Calculated properties

[r²SCAN] AsB3O6 (P2_12_12_1): volume = 13.7 Å³/atom
[PBEsol] As2NiPr (P4/nmm): bulk modulus = 99 GPa
[r2SCAN+rVV10] Bi3C7Cs (Pc): volume = 21.4 Å³/atom
[r²SCAN] Zr12Ta5C16O2 (P-3m1): net moment = 0.00 μB/atom
[r²SCAN] Ge4HfTa2Y2 (P2_1): volume = 19.1 Å³/atom
[the study of doping limits (r2SCAN, against HSE06's band edges)] Ru4SiSnTi2 (P4/mmm): p-type doping limit above the valence-band top = -1.93 eV, n-type doping limit below the conduction-band bottom = 0.24 eV
[r²SCAN] MoN3W2(221) slab (P4/mmm): work function = 4.24 eV
[r2SCAN+U] CuVO4 (P-1): energy of a vacancy of O in a face = -0.06 eV
[r²SCAN] K2O5Th2 (C2/m): bulk modulus = 62 GPa
[r2SCAN+rVV10] Y8MgCd3Se16 (P-4m2), (001) surface: surface energy = 0.67 J/m2
[r²SCAN] Zr5As4 (P63/mcm): volume = 18.9 Å³/atom
[PBEsol] Ge3Nb4(310) slab (I-43d): surface energy = 1.91 J/m2
[r²SCAN] CoRu2W (Cmcm), Cu in dilute solid solution: heat of solution of Cu = 0.19 eV, heat of solution of Cu at saturation = 0.19 eV, change of volume by one atom of Cu = 0.5 Å³, excess of the heat at saturation over that from the element = 0.00 eV
[r²SCAN] IrOsTa(103) slab (Pnma): surface energy = 2.79 J/m2
[r²SCAN] La2IrTa3O12 (P-1), (1-10) surface: surface energy = 1.04 J/m2
[r²SCAN] SiO2 (C2/c): shear modulus = 68 GPa, Young's modulus = 175 GPa; vs measured: SiO2 (P3121): shear modulus = 44.3 GPa (295 K, Voigt-Reuss-Hill average of measured elastic constants); SiO2 (amorphous, fused silica): Young's modulus = 72 GPa (fibre)
[r2SCAN+rVV10] Ba4Cd4FHNd4 (I-4): volume = 32.1 Å³/atom
[r²SCAN] AlNd2Rh2 (Fdd2) (remark: 4f moments left out): net moment = 0.00 μB/atom
[r²SCAN] Hg13Se2 (C2/m): net moment = 0.00 μB/atom
[a hydrogen-like model (on r2SCAN's band mass)] rhombohedral sodium niobate (R3c), fluorine substituting for oxygen (remark: a hydrogen-like estimate): dopant donor level below the conduction-band bottom = 0.02 eV, defect's deepest level, from the nearer band edge = 0.02 eV
[r²SCAN] Ba4CaGa2Sb (I4/mcm), neutral vacancy on the calcium sublattice, Ca-rich: defect formation energy = 0.49 eV
[r²SCAN] pyrochlore Dy2Hf2O7: volume = 12.9 Å³/atom
[r²SCAN] O8TeZr3(111) slab (P1): surface energy = 1.10 J/m2
[r2SCAN+rVV10] CuRh2Te4 (C2/m): calculated band gap = 0.00 eV
[r²SCAN] Nb3Re5Ta2(111) slab (P4/mmm): work function = 4.47 eV
[r2SCAN, against HSE06's band edges] AsIn4P3 (I-42m), interstitial hydrogen atom: formation energy of interstitial H⁺ at the valence-band top = 0.85 eV
[r²SCAN] Y2CoIn (P4/mmm): largest atomic moment = 1.67 μB, magnetisation = 0.13 T, size of the spin polarisation at Fermi level = 3 %, lead of parallel spins over the best other order = 4.3 meV per magnetic atom
[r²SCAN] ZrTaSi2AsSe (P4/nmm): energy of formation = -0.86 eV/atom
[r²SCAN] Cu3Au-type Ir3Pa: net moment = 0.00 μB/atom
[RPBE] Pd2RhSbTe2 (Pnma), (001) surface, slab: large: adsorption energy of H by RPBE = 0.01 eV, adsorption energy of S by RPBE = 0.36 eV, adsorption energy of H less that of S by RPBE = -0.35 eV
[r2SCAN+rVV10] LiMgPdSn-type AlCoFeTi: density = 6.63 g/cm³, energy above competing phases = -20 meV/atom, cohesive energy = 5.12 eV/atom
[r2SCAN+rVV10] Al7As7Ga6MoNSb6 (R3): energy of formation = -0.27 eV/atom